{"compound": "PtCu2Al", "space_group": "C2/m", "system": "+1% uniaxial strain along [100]", "method": "DFT-PBE", "lattice constant a [Å]": 9.284, "lattice constant b [Å]": 2.804, "lattice constant c [Å]": 4.364, "density [g/cm³]": 10.65, "mean distance to the nearest neighbour [Å]": 2.590, "shortest distance from Al to its first shell of neighbours [Å]": 2.593}
{"compound": "Al1 As1 Ga1 N1", "space_group": "P3m1, trigonal", "method": "PET-OMAD-S (machine-learned potential)", "energy of formation [eV/atom]": -0.3}
{"compound": "Hg6 Mg1 Zr1", "space_group": "P-6m2, hexagonal", "method": "DFT-PBEsol", "density of states within about 0.2 eV of the Fermi level [states/eV per atom]": 0.514}
{"compound": "Bh CoPt", "method": "DFT-PBEsol", "volume [Å³/atom]": 13, "measured": "CoPt (P4/mmm): volume 13.34 Å³/atom (diffraction)"}
{"compound": "O8 Si1 Zr3", "space_group": "Pmmm, orthorhombic", "method": "DFT-PBEsol", "energy of formation [eV/atom]": -3.0}
{"compound": "Ag1 Ba1 Ge1 Li1 Se4", "space_group": "I-4, tetragonal", "system": "uniaxial [001] strain of +3%", "method": "DFT (r2SCAN)", "lowest optical phonon at the zone centre (negative if imaginary) [cm⁻¹]": 37.27}
{"compound": "ordered Hg0.5Cd0.5S0.5Te0.5", "space_group": "P3m1, trigonal", "system": "+1.5% axial strain along [11-20] at fixed cross-section", "method": "DFT-PBEsol", "mean distance to the nearest neighbour [Å]": 2.625, "shortest distance from S to its first shell of neighbours [Å]": 2.555, "longest distance from S to its first shell of neighbours [Å]": 2.625}
{"compound": "Fe4 Ge5 Ni2", "space_group": "C2/m, monoclinic", "method": "DFT-PBE", "energy of formation [eV/atom]": -0.1}